Simulation summary

Within HSE06, MgLa2Ni3Sb4 [P-4m2, #115] is found to have a density of states within about 0.4 eV of the Fermi level of 0.270 states/eV per atom.

Within r2SCAN+rVV10, a vanadium-on-Zr substitution in ordered Zr0.5Ti0.5Te2 [P2/m, #10] (1/4 substitution) is found to have a density of states within about 0.4 eV of the Fermi level of 0.377 states/eV per atom, a spin polarisation near the Fermi level of 28.91 %, a net spin moment of the cell of 2.288 μB and a largest spin moment on one atom of 2.124 μB.

Within HSE06, a Pt2NiCuAl6(010) slab [Cm, #8] (t_film = 4.1 Å) (remark: doubtful: it includes the strain energy of another functional's geometry) is found to have a surface energy of 1.6 J/m².

Within HISS, La2Cu2Ga [C2/m, #12] is found to have a density of states within about 0.4 eV of the Fermi level of 0.649 states/eV per atom.

Within mBEEF, a v_Cd[0] center (site 3 of 4) in MgCd4S3Se2 [P1, #1] (30-site supercell) is found to have a net spin moment of the cell of 2 μB and a largest spin moment on one atom of 0.379 μB.

Within SCAN0, BaAlSiH [P3m1, #156] is found to have a median energy of the optical transitions of 4.296 eV.

Within HSEsol, a dicopper tin trisulfide(010) slab [Imm2, #44] (t_film = 5.7 Å) (remark: doubtful: this k-mesh is coarse for a metal) is found to have an ionization potential of 5.9 eV. As measured, Cu2SnS3 (Cc) has an ionisation energy of 5.18 eV (powder, photoemission yield spectroscopy).

an YFe2GeP(100) slab [I4mm, #107] (t_film = 5.8 Å) was studied in HSE06 (remark: doubtful: it includes the strain energy of another functional's geometry), where its surface energy equals 0.9 J/m².